Sc5Ir4Pd (#123) | PBEsol+DMFT | theoretical band gap Eg 0.00 eV
Zn3Pb5Se4Te4 (#8) | DFT-HSE06 | theoretical band gap Eg 1.19 eV
gamma''-NbNi3, +1.5% (001) biaxial strain, out-of-plane dimension fixed | DFT-PBEsol | theoretical band gap Eg 0.00 eV
CsCl-type yttrium antimonide (#221) | DFT (LDA) | theoretical band gap Eg 0.00 eV
MgRu2CoC (P4/mmm) | PBEsol+DMFT | theoretical band gap Eg 0.00 eV
B2 CoGa (Pm-3m), +3.6% uniaxial strain along [001] | SCAN | theoretical band gap Eg 0.00 eV
A15 Nb3Au | PBEsol+SOC | theoretical band gap Eg 0.00 eV [lab value: band gap 0 eV (A15, a metal, no gap)]
NaTlGeF6 (#216) | DFT-PBEsol | theoretical band gap Eg 5.18 eV
TiRu6Al (#25) | DFT-PBEsol | theoretical band gap Eg 0.00 eV
wurtzite beryllia (#186), [1-100] axis strained by -3.6%, remaining dimensions unchanged | r2SCAN+rVV10 | theoretical band gap Eg 8.75 eV [lab value: unstrained BeO (P63mc): band gap 10.59 eV (ground-state structure, not zinc-blende; at Γ)]
cubic BTO (#221), [001], [110] shear strain component = +3% | PBEsol0 | theoretical band gap Eg 3.73 eV [lab value: unstrained BaTiO3 (Pm-3m): band gap 3.41 eV (thermal gap from high-temperature equilibrium conductivity (above 600 C), conductivity minimum vs PO2)]
HfTiGe2O8 (#44) | DFT-HSE06 | theoretical band gap Eg 3.46 eV
Hg2ZnS2Se (#107), fixed Cd2ZnS2Se cell | rSCAN | theoretical band gap Eg 0.00 eV
Zr3Ir2Cu (P4/mmm), on the lattice of Zr3Co2Cu | MS0 | theoretical band gap Eg 0.00 eV
LiLaNiSi (#216) | DFT-HSE06 | theoretical band gap Eg 0.79 eV
In2Al2As3Sb (#42), fixed In2Ga2As3Sb cell | DFT-HSE06 | theoretical band gap Eg 1.16 eV
LiCuZnHfS4 (#16), uniaxially strained by +2% along [010] | r2SCAN0 | theoretical band gap Eg 3.46 eV
Ca3Mg2Li2P4 (#164) | PBE0 | theoretical band gap Eg 2.55 eV
SbGaO2Se (#99), biaxial ε∥ = -1.5%, (001) plane | DFT-HSE06 | theoretical band gap Eg 1.81 eV
alpha-cristobalite GeO2 (P41212), -1.6% uniaxial strain along [110] | B3PW91 | theoretical band gap Eg 5.58 eV [lab value: unstrained GeO2 (rutile, P42/mnm): band gap 4.68 eV (10 K, optical absorption)]
Li4FeN2 (Immm) | DFT-HSE06 (remark: doubtful: this method may have relaxed the cell to another structure than the given one) | theoretical band gap Eg 0.00 eV
Mg2AgAlSe4 (I-42m) | DFT-PBEsol | theoretical band gap Eg 1.74 eV
AlB5N6 (P3m1), -3.6% biaxial strain in the (10-10) plane, other dimensions held | PBE0@PBE | theoretical band gap Eg 5.36 eV
CaAg2Ge2 (I4/mmm), +4.5% biaxial strain in the (001) plane | WC | theoretical band gap Eg 0.00 eV